With rev-vdW-DF2, we obtain for RhSeI [P3m1, trigonal] a theoretical band gap of 0.00 eV. In the lab, LiNbO2 (P63/mmc) shows a volume of 9.66 Å³/atom (diffraction). Calculations on lithium niobite (LiNbO$_{2}$) with DFT-HSE06 yield a volume of 9.4 Å³ per atom. Experiment gives LiN3 (C2/m) a density of 1.8 g/cm³. Calculations on lithium azide (LiN3) [C2/m] with DFT-PBE yield a density of 1.78 g/cm³ and a cohesive energy of 4.47 eV/atom. With DFT-r2SCAN, we obtain for Ta$_{3}$W$_{5}$Ni$_{4}$ [P4/mmm, tetragonal] a volume of 14.6 Å³ per atom. With DFT-PBE, we obtain for Li$_{2}$MgSi [Fm$\bar{3}$m, cubic] a theoretical band gap of 0.00 eV. Calculations on KOsO3 [Pm-3m] with r²SCAN+rVV10 yield a largest atomic moment of 0.97 μB, a magnetisation of 0.00 T and a lead of parallel spins over the best other order of -173 meV per magnetic atom. Calculations on Ti3VSn2 [P-6m2] with DFT-r2SCAN yield an energy of formation of -0.31 eV per atom. With DFT-PBE, we obtain for Ba$_{2}$Mg$_{17}$ [R$\bar{3}$m, rhombohedral] an energy of formation of -0.07 eV per atom. With DFT-PBE, we obtain for BaZnGe [P6$_{3}$/mmc, hexagonal] an energy of formation of -0.51 eV per atom. With PBE0, we obtain for barium hexafluoroplumbate (BaPbF$_{6}$) [R$\bar{3}$m, rhombohedral] a theoretical band gap of 6.30 eV. When LiBF4 (P3121) is measured, the density is 1.967 g/cm³. With PBE0, we obtain for lithium fluoroborate (LiBF$_{4}$) [I4$_{1}$/amd, tetragonal] a theoretical least direct gap of 12.06 eV, a density of 2.57 g/cm³ and an energy above competing phases of 64 meV/atom. Calculations on LiCrMnGe [F-43m] with DFT-r2SCAN yield a net moment of 0.03 μB per atom.